Simulation summary

Q: What does DFT (LDA) give for intermetallic MgYZn2Pb (#119)?
A: The density of states within about 0.2 eV of the Fermi level is 0.242 states/eV per atom.

Q: What does HISS give for intermetallic Y3AgZn2 (#123)?
A: The density of states within about 0.2 eV of the Fermi level is 0.607 states/eV per atom.

Q: What does DFT-r2SCAN give for intermetallic Zn2ScPd3 (#123)?
A: The density of states within about 0.2 eV of the Fermi level is 0.298 states/eV per atom, the Drude plasma energy (mean over directions) is 5.250 eV, the Drude plasma energy (in the basal plane) is 6.092 eV, the resistivity times mean free path, ρλ (mean over directions) is 14.29 10⁻¹⁶ Ω m² and the resistivity times mean free path, ρλ (in the basal plane) is 10.95 10⁻¹⁶ Ω m².

Task: estimate the v2-sregTM result for NiFeRh4La2B2 (#139).
Answer: density of states within about 0.2 eV of the Fermi level 0.544 states/eV per atom, spin polarisation near the Fermi level -83.17 % and largest spin moment on one atom 2.019 μB

Task: estimate the DFT-r2SCAN result for intermetallic Ti3Ru2Ga (#123) (on the lattice of Ti3Fe2Ga).
Answer: density of states within about 0.2 eV of the Fermi level 0.382 states/eV per atom

Q: What does DFT-HSE06 give for intermetallic CuGaAl (#216)?
A: The density of states within about 0.2 eV of the Fermi level is 0.230 states/eV per atom and the mean Fermi velocity is 14.11 10⁵ m/s.

Task: estimate the r2SCAN+SOC result for Mo3P (trimolybdenum phosphide) (#223) (remark: doubtful).
Answer: density of states within about 0.2 eV of the Fermi level 0.511 states/eV per atom

Task: estimate the DFT-r2SCAN result for the indium telluride In2Te (#63) (-2% biaxial strain in the (100) plane).
Answer: density of states within about 0.2 eV of the Fermi level 0.346 states/eV per atom, energy relative to the unstrained cell 4.519 meV/atom and mean in-plane stress, positive in tension -1.167 GPa

Q: What does DFT (LDA) give for the hafnium cobalt nickel silicide HfCoNiSi3 (#160) (-0.5% biaxial strain in the (0001) plane)?
A: The density of states within about 0.2 eV of the Fermi level is 0.351 states/eV per atom, the energy relative to the unstrained cell is 0.693 meV/atom and the mean in-plane stress, positive in tension is -1.385 GPa.

Task: estimate the DFT-HSE06 result for the holmium cobalt boride HoCo3B2 (#191) (+3% uniaxial strain along [11-20]) (remark: doubtful).
Answer: density of states within about 0.2 eV of the Fermi level 0.164 states/eV per atom and spin polarisation near the Fermi level 9.12 %

Q: What does DFT-HSE06 give for SnSe (P3m1) (on the lattice of GeSe)?
A: The density of states within about 0.2 eV of the Fermi level is 0.085 states/eV per atom.

Task: estimate the SOGGA result for intermetallic LaCeIr2Ga6 (#38) (-1% biaxial strain in the (001) plane).
Answer: density of states within about 0.2 eV of the Fermi level 0.891 states/eV per atom, energy relative to the unstrained cell 1.266 meV/atom and mean in-plane stress, positive in tension -1.051 GPa

Task: estimate the WC result for cubic rhenium trioxide (+0.5% uniaxial strain along [111]).
Answer: density of states within about 0.2 eV of the Fermi level 0.221 states/eV per atom, mean Fermi velocity 8.679 10⁵ m/s, energy relative to the unstrained cell 0.200 meV/atom and uniaxial stress, positive in tension 0.965 GPa

Task: estimate the DFT-HSE06 result for NbO (niobium monoxide) (#166).
Answer: density of states within about 0.2 eV of the Fermi level 0.377 states/eV per atom and mean Fermi velocity 8.958 10⁵ m/s

Q: What does TM give for AlNb4C2P (#187)?
A: The density of states within about 0.2 eV of the Fermi level is 0.368 states/eV per atom.

Q: What does mBEEF give for intermetallic Nb3Cu (#223)?
A: The density of states within about 0.2 eV of the Fermi level is 1.299 states/eV per atom.

Task: estimate the DFT-r2SCAN result for Fe3Ge (Fm-3m) (-1.2% uniaxial strain along [111]).
Answer: density of states within about 0.2 eV of the Fermi level 0.772 states/eV per atom, mean Fermi velocity 3.597 10⁵ m/s, spin polarisation near the Fermi level -50.47 %, largest spin moment on one atom 2.703 μB, energy relative to the unstrained cell 1.196 meV/atom and uniaxial stress, positive in tension -2.756 GPa
When unstrained Fe3Ge (Pm-3m) is measured, the ordered moment is 2.2 μB (for Fe, by magnetisation measurements).

Task: estimate the DFT-PBEsol result for Mn2AlSi2 (P-3m1) (remark: not the ground state).
Answer: density of states within about 0.2 eV of the Fermi level 0.759 states/eV per atom, spin polarisation near the Fermi level -29.09 %, shear modulus (Hill average) 47.36 GPa, Young's modulus (Hill average) 125.5 GPa, elastic constant C11 187.7 GPa and elastic constant C12 81.53 GPa

Task: estimate the DFT-r2SCAN result for intermetallic CuRh3 (#139).
Answer: density of states within about 0.2 eV of the Fermi level 1.118 states/eV per atom, mean Fermi velocity 3.310 10⁵ m/s, Drude plasma energy (mean over directions) 5.766 eV, Drude plasma energy (in the basal plane) 6.557 eV, Drude plasma energy (along c) 3.710 eV and resistivity times mean free path, ρλ (mean over directions) 6.443 10⁻¹⁶ Ω m²

Q: What does optB86b-vdW give for intermetallic BaAu2Bi2 (#11) (on the lattice of BaAu2Sb2)?
A: The density of states within about 0.2 eV of the Fermi level is 0.321 states/eV per atom.

Q: What does DFT-HSE06 give for intermetallic Ba2Zn3 (#164)?
A: The density of states within about 0.2 eV of the Fermi level is 0.632 states/eV per atom.

Task: estimate the DFT-HSE06 result for NiAs-type titanium arsenide (#194) (+3% shear strain between [11-20] and [1-100]).
Answer: density of states within about 0.2 eV of the Fermi level 0.587 states/eV per atom and mean Fermi velocity 3.115 10⁵ m/s

Q: What does WC give for TiCoCuAl (Pmm2)?
A: The density of states within about 0.2 eV of the Fermi level is 0.742 states/eV per atom and the mean Fermi velocity is 3.174 10⁵ m/s.

Q: What does LAK give for the strontium rhodium aluminum silicide SrRhAl4Si2 (#123)?
A: The density of states within about 0.2 eV of the Fermi level is 0.203 states/eV per atom.

Task: estimate the DFT-PBEsol result for D019 Ir3Mo (+1.5% biaxial strain in the (0001) plane, other dimensions held).
Answer: density of states within about 0.2 eV of the Fermi level 0.612 states/eV per atom, energy relative to the unstrained cell 16.50 meV/atom and mean in-plane stress, positive in tension 11.95 GPa

Task: estimate the DFT-PBEsol result for TaNbRu4Co2 (I4/mmm).
Answer: density of states within about 0.2 eV of the Fermi level 1.082 states/eV per atom, shear modulus (Hill average) 136.0 GPa, Young's modulus (Hill average) 352.6 GPa, elastic constant C11 499.5 GPa, elastic constant C12 123.8 GPa and elastic constant C13 238.5 GPa

Q: What does vdW-DF3-opt2 give for intermetallic PtCu2 (#12)?
A: The density of states within about 0.2 eV of the Fermi level is 0.476 states/eV per atom.

Q: What does DFT-HSE06 give for BaSrPdGa (R3m) (at 6 GPa)?
A: The density of states within about 0.2 eV of the Fermi level is 0.638 states/eV per atom and the mean Fermi velocity is 3.905 10⁵ m/s.

Q: What does HSE12s give for intermetallic NiAgGaAl (#216)?
A: The density of states within about 0.2 eV of the Fermi level is 0.180 states/eV per atom and the mean Fermi velocity is 14.06 10⁵ m/s.

Task: estimate the HSE12s result for SnHfSe2Te2 (#164) (-2.4% uniaxial strain along [0001]).
Answer: density of states within about 0.2 eV of the Fermi level 0.115 states/eV per atom

Task: estimate the DFT-PBEsol result for intermetallic FeMnNi (#107) (on the lattice of FePdNi).
Answer: density of states within about 0.2 eV of the Fermi level 1.052 states/eV per atom, mean Fermi velocity 2.386 10⁵ m/s, spin polarisation near the Fermi level -24.19 % and largest spin moment on one atom 3.183 μB

Q: What does DFT-PBEsol give for TaNb5 (Cmmm)?
A: The density of states within about 0.2 eV of the Fermi level is 1.426 states/eV per atom.